Simulation summary

We ran HSE06+D3(BJ) on a 2D form of TaSe$_2$ [R$\bar{3}$m, no. 166] (layer count 4) and found that its work function is 4.75 eV. Measurements on TaSe2 (P63/mmc) find a work function of 5.5 eV (film, 4 layers, in-situ ultraviolet photoemission).